DFT results

r²SCAN gives a (010) slab of molybdenum diphosphide (MoP$_2$) (Cmc2$_1$, #36) a surface formation energy of 1.38 J/m².
r²SCAN gives Fe$_3$Li$_4$Mn$_3$Nb$_2$O$_{16}$ (P1, #1) a maximum local magnetic moment of 3.85 Bohr magnetons, a saturation magnetization of 0.04 T and a ferromagnetic stabilization energy relative to the lowest competing magnetic order of -67 meV per magnetic atom.
r2SCAN+rVV10 gives antiperovskite La3InN (Pm-3m) a theoretical energy band gap of 0.00 eV.
r²SCAN gives MnRu$_5$Sc$_6$ (Immm, #71) a ρ$_{calc}$ of 6.89 g cm⁻³, a ΔE vs. competing phases of -16 meV/atom, a cohesive energy per atom of 5.44 eV atom⁻¹ and a DOS(E$_F$) of 0.61 per eV per atom.
r2SCAN+rVV10 predicts that zirconium trisulphide (ZrS$_3$) (P2$_1$/m, #11) has a ρ$_{calc}$ of 3.72 g cm⁻³, a ΔE vs. competing phases of -93 meV/atom and a cohesive energy per atom of 5.22 eV atom⁻¹. When ZrS3 (P21/m) is measured, the density is 3.66 g/cm³ (monoclinic, 298 K).
r²SCAN gives GeNb$_2$O$_6$ (C2/c, #15) a net magnetization of 0.00 Bohr magnetons per atom.
r2SCAN+rVV10 gives AsGe$_2$Te$_4$ (C2/m, #12) a net magnetization of 0.00 Bohr magnetons per atom.
r²SCAN gives the Cu$_3$Ga (0001) surface (P6$_3$/mmc, #194) a surface formation energy of 1.30 J/m².
r²SCAN predicts that MoZn$_3$Zr$_4$ (Cmmm, #65) has a net magnetization of 0.00 Bohr magnetons per atom.
HSEsol gives paratellurite (tellurium(IV) oxide) a theoretical minimum direct band gap of 4.23 eV, a ρ$_{calc}$ of 6.12 g cm⁻³ and a ΔE vs. competing phases of -59 meV/atom. Experimentally, it has a smallest direct gap of 3.79 eV (alpha-TeO2 (paratellurite), powder, diffuse reflectance spectroscopy) and a density of 5.99 g/cm³ (tetragonal, 298 K, X-ray density).
the study of doping limits (r2SCAN, against HSE06's band edges) gives Ag2CdSiTe4 (I-4) an E$_F$ − E$_V$ at the p-type doping limit of 0.16 eV and an n-type pinning energy below the CBM of 0.728 eV.
r²SCAN gives BiO$_6$SbSr (P312, #149) a net magnetization of 0.00 Bohr magnetons per atom.